1. W7O6F30 in R-3: HSE06 calculated electronic band gap 4.62 eV
2. strontium ruthenium sulfide Sr2RuS4 in I4/mmm, #139: HSE06 calculated electronic band gap 0.00 eV
3. calcium nickel palladium oxide Ca2NiPdO6 in R3, #146: r2SCAN calculated electronic band gap 1.29 eV
4. PbMgSeTe in P2/m, #10: HSE06 calculated electronic band gap 0.69 eV
5. titanium oxide Ti4O5 in I4/m, #87, biaxial ε∥ = +1%, (001) plane: HSE12s calculated electronic band gap 0.00 eV
6. C8H20Cu2I2N4S4 in P-1, #2, P = 2 GPa: HSE06+D3 calculated electronic band gap 3.25 eV
7. In4S2Se3Te in Pm, #6: mTASK calculated electronic band gap 0.58 eV
8. barium copper oxide BaCuO2 in Cmmm, #65, +1.6% uniaxial deformation along [010], cell otherwise fixed: r2SCAN calculated electronic band gap 0.00 eV
9. Bi2SbS2 in C2/m, #12: HSE06 calculated electronic band gap 0.70 eV
10. LuInS3 in Cmc21: BLYP+D3(BJ) calculated electronic band gap 1.84 eV
11. mercury iodide HgI in I4/mmm, #139, biaxial ε∥ = -3%, (001) plane: GW (G0W0@r2SCAN) calculated electronic band gap 2.55 eV [lab value: HgI (I4/mmm): band gap 2.37 eV (at 300 K, by optical absorption, on a single crystal)]
12. NbSn2S2Se4 in P3m1, #156, biaxial ε∥ = +1.2%, (0001) plane: r2SCAN+D3(BJ) calculated electronic band gap 0.00 eV